Simulation summary

Calculations on rhombohedral germanium telluride with GGA-PBEsol yield a lattice constant a of 4.156 Å, a lattice constant c of 10.44 Å, a density of 6.385 g/cm³ and a mean distance to the nearest neighbour of 2.827 Å. Measurements on it find a = 4.162, c = 10.672 Å (polycrystal, 295 K, XRD) and a density of 6.19 g/cm³ (298 K).
Calculations on H2O5SZn [#2] with GGA-PBEsol yield a volume of 9.7 Å³ per atom. As measured, H2O5SZn (C2/c) has a volume of 9.83 Å³/atom (diffraction).
Calculations on YZr3 [#221] with revPBE (remark: doubtful) yield a density of states at the Fermi level of 1.818 states/eV per atom.
With rev-vdW-DF2, we obtain for Mo2STe3 [#156] (-2% isotropic strain within the (0001) plane) a strain normal to the (0001) plane of 0.992 %.
Calculations on NbO5Ta [#63] with MACE-MPA-0 (machine-learned potential) yield a volume of 19.3 Å³ per atom.
Calculations on CoMn [#59] with GGA-PBEsol yield a volume of 10.1 Å³ per atom.
With GGA-PBE, we obtain for O4TaV [#65] (uniaxial [001] strain of +1.2%) a longest distance from V to its first shell of neighbours of 2.050 Å and a mean transverse strain of -0.403 %.
Calculations on Co5Fe6Ni [#65] with WC yield a calculated band gap of 0.00 eV.
Calculations on CuZn2GaS4 [I-42m] (+0.75% uniaxial strain along [001]) with LDA yield an energy relative to the unstrained cell of 0.219 meV/atom and a uniaxial stress, positive in tension of 0.514 GPa.
With PBE+D3(BJ), we obtain for MoReSe8W2 [#156] (uniaxial [1-100] strain of -1%) a density of states within about 0.4 eV of the Fermi level of 0.250 states/eV per atom, a spin polarisation near the Fermi level of 5.15 %, a largest spin moment on one atom of 0.119 μB, an energy relative to the unstrained cell of 1.128 meV/atom and a uniaxial stress, positive in tension of -1.545 GPa.
Calculations on CaCdF4 [R-3m] (on the lattice of PbCdF4) with GGA-PBE yield a lowest optical phonon at the zone centre (negative if imaginary) of 71.15 cm⁻¹, a mean electronic relative permittivity of 2.495, a long-wavelength refractive index (mean over directions) of 1.579 and a birefringence (extraordinary less ordinary index) of -0.006.
Calculations on PtZnZr6 [#200] with SevenNet-0 (machine-learned potential) yield a lowest optical phonon at the zone centre (negative if imaginary) of 50.22 cm⁻¹.
Calculations on SSeSn4Te2 [#12] with SevenNet-0 (machine-learned potential) yield a lowest optical phonon at the zone centre (negative if imaginary) of -64.79 cm⁻¹.
Calculations on θ-alumina [#12] (+1.6% isotropic strain within the (001) plane) with GGA-PBEsol yield an energy relative to the unstrained cell of 5.766 meV/atom and a mean in-plane stress, positive in tension of 6.135 GPa.
Calculations on Pb2ReSi2Ta [#12] with GGA-PBEsol yield a density of states within about 0.2 eV of the Fermi level of 0.352 states/eV per atom.
With MEAM (force field), we obtain for face-centered cubic iridium (under 10 GPa) a volume of 13.8 Å³ per atom. In the lab, Ir (Fm-3m) at ambient pressure shows a volume of 14.15 Å³/atom (diffraction).